Ba$_{4}$SnSiTe$_{8}$ (space group Pm, no. 6); PBEsol; computed band gap: 0.51 eV
As$_{3}$PTe$_{6}$ (space group Pm, no. 6); HSE12s; computed band gap: 0.30 eV
Hf$_{4}$N (space group Cmmm, no. 65), in the unit cell of Ti$_{4}$N; HSE12s; computed band gap: 0.00 eV
PtTiNb$_{2}$S$_{8}$ (space group P3m1, no. 156), (0001) plane strained biaxially by +2.4%, remaining dimensions unchanged; HSE12s+SOC; computed band gap: 0.00 eV
BaMoN$_{2}$ (space group P4/nmm, no. 129); r2SCAN; computed band gap: 0.00 eV
TiWC$_{2}$ (space group R3m, no. 160); r2SCAN+rVV10; computed band gap: 0.00 eV
GeBi4Te7 (space group P-3m1), -1% biaxial strain in the (0001) plane; HSE06; computed band gap: 1.03 eV [experimental value: unstrained GeBi4Te7 (P-3m1): band gap = 0.21 eV (powder, temperature dependence of resistivity in the intrinsic region)]
NbTe (space group P6$_{3}$/mmc, no. 194); HSE06; computed band gap: 0.00 eV
HfSeS (space group P$\bar{3}$m1, no. 164), superlattice, 2/2 stacking; HSE06+D3(BJ); computed band gap: 1.44 eV
ordered Sn$_{0.1}$Si$_{0.9}$ (space group R3m, no. 160), in the unit cell of GeSi$_{9}$; GFN1-xTB (tight binding) (remark: doubtful: so small a gap may close between the k-points); computed band gap: 0.09 eV
ZrRhPtPd (space group Pmmm, no. 47); mBEEF; computed band gap: 0.00 eV
PtNiIrAl$_{3}$ (space group P4mm, no. 99); r2SCAN; computed band gap: 0.00 eV
CdInSbS (space group Cm); HISS+SOC; computed band gap: 0.36 eV
HfPdAgSn (space group F$\bar{4}$3m, no. 216); HSE06; computed band gap: 0.00 eV
Ba2PtAu (space group Amm2); PBEsol; computed band gap: 0.00 eV
Ta$_{2}$W$_{4}$Ru (space group R$\bar{3}$m, no. 166); PBEsol; computed band gap: 0.00 eV
ZrSn$_{3}$S$_{8}$ (space group R$\bar{3}$m, no. 166), in the unit cell of ZrSn$_{3}$Se$_{8}$; HSE06+D3(BJ); computed band gap: 1.34 eV
Ti$_{2}$RhPtGa$_{2}$ (space group P$\bar{6}$m2, no. 187), under biaxial strain of +1.6% in the (0001) plane; r2SCAN; computed band gap: 0.00 eV
SrBaSi (space group P4$_{2}$/mmc, no. 131); WC; computed band gap: 0.00 eV
ordered Ba$_{0.75}$Ca$_{0.25}$Se (space group P4/mmm, no. 123), uniaxially strained by -3% along [110]; HSE06; computed band gap: 2.67 eV
SrAl$_{2}$GaGe (space group Imm2, no. 44); HISS; computed band gap: 0.00 eV
Cs$_{2}$PbCl$_{2}$At$_{2}$ (space group I4/mmm, no. 139), +2% [110] uniaxial strain, lateral dimensions fixed; HSE06; computed band gap: 3.06 eV
CoNiCuAl$_{3}$ (space group P3m1, no. 156); HSE06; computed band gap: 0.00 eV
fcc Pt, under biaxial strain of +2.25% in the (111) plane; r2SCAN+SOC; computed band gap: 0.00 eV [experimental value: unstrained Pt (Fm-3m): band gap = 0 eV (a metal, no gap)]
RuCoGaGe (space group F$\bar{4}$3m, no. 216); HSE12s; computed band gap: 0.00 eV
ordered InP$_{0.4}$Sb$_{0.6}$ (space group R3m, no. 160); HSE06; computed band gap: 0.00 eV
BaMgAg (space group P4/nmm); HSE12s; computed band gap: 0.00 eV
Ba$_{2}$Pb$_{2}$SbSe$_{2}$Br (space group I4/mmm, no. 139); optB88-vdW; computed band gap: 0.23 eV
Mg3STe2 (space group Imm2); GW (G0W0@r2SCAN); computed band gap: 3.55 eV
GaBNP (space group P3m1, no. 156), under biaxial strain of -1.5% in the (10$\bar{1}$0) plane; HSE06; computed band gap: 1.48 eV
NbCuB (space group P-62m); LDA; computed band gap: 0.00 eV
3R-MoS$_{2}$, +2% [1$\bar{1}$00] uniaxial strain, lateral dimensions fixed; TASK; computed band gap: 1.06 eV